When Cl6 K1 Li1 Pb2 (space group R3, No. 146) is calculated with PBEsol, the onset of the high-absorption region (α ≥ 10/μm) is 3.671 eV, the optical reflectivity at a wavelength of 589 nm is 13.38 %, the 589 nm refractive index is 2.153, the extinction coefficient k at 589 nm is 0.000, the 193 nm refractive index is 1.342 and the extinction coefficient k at 193 nm is 0.936. We ran r²SCAN on C4 Sn1 Ta3 (space group Pm, No. 6) and found that its Ta-site bond distance averaged over the first neighbor shell is 2.172 angstrom. We ran r²SCAN on Hf3 P4 Ti1 (space group P3m1, No. 156) and found that its DOS near EF (about ±0.2 eV) is 0.291 states/eV per atom and its total-energy difference E − E_P6̄m2 is -0.75 meV atom⁻¹. When C₂H₆Hg (space group P2₁/c, No. 14) (at p = 0.5 GPa) is calculated with HSE06+D3, the electron effective mass is 0.95 m0. We ran r²SCAN0 on GeSiO4 (space group Fdd2) and found that its calculated electronic band gap is 7.6 eV. When Ta5 W2 (space group I4/mmm, No. 139) is calculated with PET-OMat-S (machine-learned potential), the GH is 56.27 GPa, the Hill Young's modulus EH is 154.9 GPa, the C11 is 290.8 GPa, the C12 is 183.9 GPa, the C13 is 167.8 GPa and the C33 is 270.7 GPa. When β-tellurium(VI) oxide (-2.4% uniaxial strain parallel to [0001]) is calculated with SG4, the V/N is 12 Å³/atom. In experiments on unstrained TeO3 (R-3c), the volume is 11.35 Å³/atom (diffraction). We ran rev-vdW-DF2 on scandium thiophosphate (ScPS₄) (space group P1̄, No. 2) (-2.25% biaxial (001) strain at constant perpendicular cell length) and found that its strain-induced change in total energy is 7.069 meV atom⁻¹ and its average in-plane normal stress (+ tensile, − compressive) is -2.301 GPa. We ran r²SCAN+D3(BJ) on cinnabar (mercuric sulfide) and found that its V/N is 24 Å³/atom. Measurements on it find a volume of 23.55 Å³/atom (diffraction). We ran PBEsol on Ag1 La1 Zn2 (space group Fm3̄m, No. 225) and found that its ΔEf is -0.3 eV atom⁻¹. When Al4 Fe3 Mn2 (space group P3̄m1, No. 164) is calculated with PBEsol, the DOS near EF (about ±0.2 eV) is 0.887 states/eV per atom, the near-EF spin polarization is -25.24 %, the maximum spin magnetic moment on a single atom is 1.699 μB, the GH is 70.84 GPa, the Hill Young's modulus EH is 185.4 GPa and the C11 is 311.2 GPa. We ran EAM (force field) on CoAg8 (space group I4/mmm) and found that its lowest zone-centre optic mode frequency (negative when imaginary) is 86.40 cm^-1.